PET-OMAD-S (machine-learned potential) run on Ir2ZnSe4 (Fd-3m) finished: mean atomic volume = 20.3 Å3/atom
DFT-LDA run on vacancy-ordered double perovskite cesium hexabromoplatinate(IV) finished: mean atomic volume = 30.2 Å3/atom
OFR2 run on tetragonal BaO2 (I4/mmm) finished: mean atomic volume = 16.1 Å3/atom; vs measured: volume = 16.52 Å³/atom (diffraction)
r2SCAN meta-GGA run on Rh3IrTi4Sb4 (P-43m) finished: mean atomic volume = 19.1 Å3/atom
DFT (PBEsol) run on alpha-sodium azide finished: mean atomic volume = 14.5 Å3/atom
r2SCAN meta-GGA run on Nb2HfC2 (C2/m) finished: mean atomic volume = 13.9 Å3/atom
PET-OMat-S (machine-learned potential) run on Zn2Fe2OS3 (C222) finished: mean atomic volume = 16.3 Å3/atom
SevenNet-l3i5 (machine-learned potential) run on TaTi3O7 (C2221) finished: mean atomic volume = 10.9 Å3/atom
r2SCAN+D4 run on BiSeBr (P63mc) finished: mean atomic volume = 32.0 Å3/atom
optB86b-vdW run on AuPd6Pt (Fm-3m) finished: mean atomic volume = 15.2 Å3/atom
HSE06 hybrid DFT run on Sb2Se3 (P21/m) finished: mean atomic volume = 29.9 Å3/atom; vs measured: Sb2Se3 (Pnma): volume = 27.09 Å³/atom (diffraction)
PET-OMAD-S+D3(BJ) (machine-learned potential) run on Mg3N2 (trimagnesium dinitride) (P63/mmc) finished: mean atomic volume = 12.2 Å3/atom
MACE-MPA-0 (machine-learned potential) run on RhV4 (C2/m) finished: mean atomic volume = 13.6 Å3/atom
r2SCAN+D4 run on CuAl (P6/mmm) finished: mean atomic volume = 14.7 Å3/atom; vs measured: CuAl (C2/m): volume = 14.03 Å³/atom (diffraction)
r2SCAN meta-GGA run on Ru5W (P-62m) finished: mean atomic volume = 13.9 Å3/atom
HSE06 hybrid DFT run on GaPtZr4 (I422) finished: mean atomic volume = 20.2 Å3/atom